Computed values

bismuth vanadium telluride (BiVTe4) (space group P-6m2) was studied in PBE, where its net magnetic moment μ equals 0.14 μB per atom.
sodium thorium nitride (Na2ThN2) (space group P-3) (at 6 GPa) was studied in PBEsol, where its effective mass of electrons equals 0.83 m_e.
Within PBE, Sn3N4 (space group P31c) (remark: doubtful: it includes the strain energy of another functional's geometry) is found to have a heat of formation of 0.32 eV per atom.
γ-Si3N4 (space group Fd-3m) (at 6 GPa) was studied in HSE06@PBE, where its calculated direct band gap equals 4.848 eV. As measured, Si3N4 (c (cubic), Fd-3m) at ambient pressure has a band gap of 4.8 eV.
Within PBEsol, RbLaAsCl (space group R3m) is found to have a V/N of 32.8 Å^3/atom.
Within r2SCAN, Fe3Si (space group Pm-3m) is found to have a V/N of 11.6 Å^3/atom. As measured, Fe3Si (Fm-3m) has a volume of 11.24 Å³/atom (diffraction).
Within HSE06, HfPtS4 (space group P2/m) (+1% biaxial strain in the (100) plane) is found to have a calculated direct band gap of 1.872 eV.
A free-standing 2D crystal of LiGaI4 (lithium tetraiodogallate) was studied in PBE, where its CBM depth below vacuum equals 5.09 eV.